Computed values

C₂As₂Te (space group P3̄m1, trigonal), 2D slab, number of layers: 1 / PBEsol+D3(BJ) / work function φ 4.70 eV
gallium monotelluride (space group R3m, rhombohedral), 2D slab, 3-layer slab / rSCAN (remark: doubtful) / E_vac − E_CBM 4.01 eV
RbYS₂ (space group R3̄m, rhombohedral) / hybrid DFT (HSE06) / calculated width of the largest electronic gap close to EF 3.425 eV / calculated occupied-unoccupied gap 3.425 eV [lab value: RbYS2 (R-3m): band gap = 4.04 eV (doped, band edge in photoluminescence excitation)]
ordered Ta₀.₅Nb₀.₅As₀.₅P₀.₅ (space group Pc, monoclinic) / RPBE / calculated energy gap 0.00 eV
zirconium(IV) silicate (100) surface (space group I4̄m2, tetragonal), film 7.4 angstroms in thickness / DFT (PBEsol) / E_vac − E_CBM 2.64 eV
ordered In₀.₅Al₀.₅As₀.₇₅P₀.₂₅ (space group Fmm2, orthorhombic), neutral P_Al, 40-atom supercell, referenced to the pure elements / PET-OMAD-S (machine-learned potential) / formation enthalpy 2.38 eV
D024 TiNi₃ (0001) surface, film 18.5 angstroms in thickness / DFT (PBEsol) (remark: doubtful) / DOS within ~0.2 eV of EF 0.261 states/eV per atom
HfOs2 (space group P63/mmc), Ta substituting for Hf, 1 in 12 / DFT (r2SCAN) / DOS within ~0.4 eV of EF 0.820 states/eV per atom
ordered InTe₀.₂₅Se₀.₂₅S₀.₅ (space group Cm, monoclinic), 2D slab, number of layers: 1 / vdW-DF-cx / ΔHf -0.44 eV/atom
ordered In₀.₅Al₀.₅P₀.₅Sb₀.₅ (space group R3m, rhombohedral) / HSE06@PBE / calculated energy gap 0.73 eV
scheelite-type zirconium orthogermanate / HSE06@PBE / calculated energy gap 5.99 eV
ordered CdMo₀.₅W₀.₅O₄ (space group P2, monoclinic), neutral V_O (site 1 of 4), 24-atom supercell, referenced to the pure elements / DFT (r2SCAN) / formation enthalpy 4.28 eV
MoSi₂C₃ (space group P3m1, trigonal), neutral C_Si (site 1 of 4), 48-atom supercell, referenced to the pure elements / DFT (PBEsol) / formation enthalpy 3.79 eV
NbSi₃C₄ (112̄0) surface (space group R3m, rhombohedral), film 6.3 angstroms in thickness / DFT (PBEsol) / VBM depth below vacuum 4.58 eV
Pt₆Si₂Ge (space group P6̄, hexagonal) / rSCAN / DOS within ~0.4 eV of EF 0.194 states/eV per atom
MnFe (110) surface (space group Pm3̄m, cubic), film 5.9 angstroms in thickness / PET-OMat-S (machine-learned potential) / surface energy 2.36 J m-2
InSbSe3, neutral Se vacancy (next to 3 Sb) in a sheet, 35-atom cell / DFT (PBEsol) (remark: doubtful) / VBM depth below vacuum 5.52 eV
AuPb₂Sn₂ (100) surface (space group Aea2, orthorhombic), film 6.9 angstroms in thickness / DFT (PBE) / DOS within ~0.2 eV of EF 0.538 states/eV per atom
MgGaN (100) surface (space group P4/nmm, tetragonal), film 7.9 angstroms in thickness / DFT (PBEsol) / mean distance to the closest neighbouring atom 1.931 Å / height difference between the highest and lowest nuclei in the film 6.744 Å / minimum interatomic distance 1.797 Å
CoPt₂Si₆ (space group Immm, orthorhombic) / DFT (PBEsol) / mass per unit volume 7.770 g/cm^3 / mean distance to the closest neighbouring atom 2.346 Å / unit-cell parameter a 3.905 Å / lattice parameter b 5.722 Å / cell length c 11.81 Å / mean nearest-neighbour (NN) distance of platinum for a coordination number of 8 2.485 Å
SnPtS2Se2 (space group P2/m), sheet, 1 layer / r2SCAN+D3(BJ) / VBM depth below vacuum 6.25 eV
ordered Sb₂Se₁.₅Te₁.₅ (010) surface (space group C2/m, monoclinic), film 6.2 angstroms in thickness / PBEsol+D3 / VBM depth below vacuum 4.66 eV
Bi4I3Br (space group Cm), Te substituting for Bi (site 3 of 4), 1 in 12 / PBE+D3(BJ) / unit-cell parameter a 14.62 Å / lattice parameter b 4.374 Å / cell length c 10.34 Å / average distance from the dopant site to its 5 nearest neighbors 3.132 Å / relative change in volume per atom -0.183 %
RuCuAg (100) surface (space group I4mm, tetragonal), film 5.2 angstroms in thickness / DFT (PBEsol) / DOS within ~0.2 eV of EF 1.032 states/eV per atom
RbSn3 (space group P63/mmc), (0001) surface, 8.1 Å film / vdW-DF-cx (remark: doubtful: it includes the strain energy of another functional's geometry) / surface energy 0.37 J m-2
TiSi2-type titanium digermanide (001) surface, film 6.5 angstroms in thickness / optB88-vdW / work function φ 4.05 eV
ordered W₀.₅Mo₀.₅Se₀.₅Te₁.₅ (space group Pm, monoclinic), 2D slab, 3-layer slab / rev-vdW-DF2 (remark: doubtful) / VBM depth below vacuum 5.23 eV
vacancy-ordered double perovskite rubidium hexachlorotellurate(IV), (111) face, film 18.3 angstroms in thickness / DFT (r2SCAN) / calculated minimum direct energy gap 2.909 eV
3C-carborundum (110) surface (space group F4̄3m, cubic), 4.6-Å-thick slab passivated with hydrogen / DFT (PBE) / nucleus-to-nucleus film thickness excluding hydrogen atoms 3.063 Å / smallest separation between two non-hydrogen atoms 1.874 Å
C49 titanium disilicide (001) surface (space group Cmcm, orthorhombic), film 3.6 angstroms in thickness / DFT (PBE) / DOS within ~0.2 eV of EF 0.752 states/eV per atom
zirconium(III) nitride (101̄0) surface (space group P6₃/mmc, hexagonal), film 8.3 angstroms in thickness / rev-vdW-DF2 (remark: doubtful: it includes the strain energy of another functional's geometry) / surface energy 2.39 J m-2
lautite (CuAsS), (010) face, film 3.8 angstroms in thickness / MACE-MPA-0 (machine-learned potential) / surface energy 0.28 J m-2